DFT results

According to LDA, W3Ti (Fm-3m) (remark: doubtful: it includes the strain energy of another functional's geometry) has a formation energy of -0.1 eV atom⁻¹.
At the MACE-MPA-0 (machine-learned potential) level, NiFe2Mn (P3m1) shows a formation energy of 0.1 eV atom⁻¹.
At the PBEsol+D3 level, La4SiGeBr4 (P2/m) shows a formation energy of -1.6 eV atom⁻¹.
At the PBEsol level, Mo3WP6SbAs (Cm) shows a formation energy of -0.4 eV atom⁻¹.
According to r2SCAN, InLa6Ge2 (P-62m) has a formation energy of -0.6 eV atom⁻¹.
According to r2SCAN+SOC, Al8Pt2Rh3Ir3 (Fmm2) (remark: doubtful: it includes the strain energy of another functional's geometry) has a formation energy of -1.0 eV atom⁻¹.
At the r2SCAN-L level, FeNbP (Pnma) (remark: doubtful: it includes the strain energy of another functional's geometry) shows a formation energy of -0.8 eV atom⁻¹.
According to BLYP, Co5GeSi4 (P4/m) (remark: doubtful: it includes the strain energy of another functional's geometry) has a formation energy of 0.1 eV atom⁻¹.
At the PBEsol level, PtTa2 (I4/mmm) shows a formation energy of -0.4 eV atom⁻¹.
According to r2SCAN-L, MgCd2S3 (Cmc21) (remark: doubtful: it includes the strain energy of another functional's geometry) has a formation energy of -1.1 eV atom⁻¹.
According to r2SCAN, cesium manganese bromide (CsMnBr3) (P63/mmc) (remark: not the ground state) has a formation energy of -1.7 eV atom⁻¹.
According to PBEsol, BaAuSbSe3 (P21/m) has a formation energy of -0.8 eV atom⁻¹.
According to r2SCAN, Zn4Ca4As3PH4 (Cm) has a formation energy of -0.8 eV atom⁻¹.
According to TM, diphosphorus trisulfide (P2S3) (Pnma) (remark: doubtful: it includes the strain energy of another functional's geometry) has a formation energy of -0.1 eV atom⁻¹. As measured, P2S3 (phase not stated) has a formation enthalpy of -19.2 kcal/mol (298 K).
According to r2SCAN, La2AsBi (R-3m) has a formation energy of -1.6 eV atom⁻¹.
According to PBEsol, Bi4AlGa3O12 (P2) has a formation energy of -1.8 eV atom⁻¹.
According to HSE06, AlCsH2 (Cmcm) has a formation energy of -0.2 eV atom⁻¹.
At the SOGGA level, La4Mg5Ca (P4/mmm) (remark: doubtful: it includes the strain energy of another functional's geometry) shows a formation energy of -0.1 eV atom⁻¹.
According to LDA, potassium tin tribromide (KSnBr3) (Cmcm) (remark: doubtful: it includes the strain energy of another functional's geometry) has a formation energy of -1.5 eV atom⁻¹.
According to OFR2, Ni3In (I4/mmm) (remark: doubtful: it includes the strain energy of another functional's geometry) has a formation energy of -0.1 eV atom⁻¹. As measured, Ni3In (P63/mmc) has a formation enthalpy of -46.93 kJ/mol (298.15 K, experimental value quoted from Schmid).
According to optPBE-vdW, Zn2HgO3 (Fdd2) (remark: doubtful: it includes the strain energy of another functional's geometry) has a formation energy of -1.1 eV atom⁻¹.
According to PBEsol, YNaRbCsCl6 (F-43m) has a formation energy of -2.2 eV atom⁻¹.
At the PBEsol level, Cu3NiCo3 (I4mm) shows a formation energy of 0.1 eV atom⁻¹.
According to r2SCAN+D3(BJ)-ATM, Hg2CdSe2Te (Cmc21) (remark: doubtful: it includes the strain energy of another functional's geometry) has a formation energy of -0.4 eV atom⁻¹.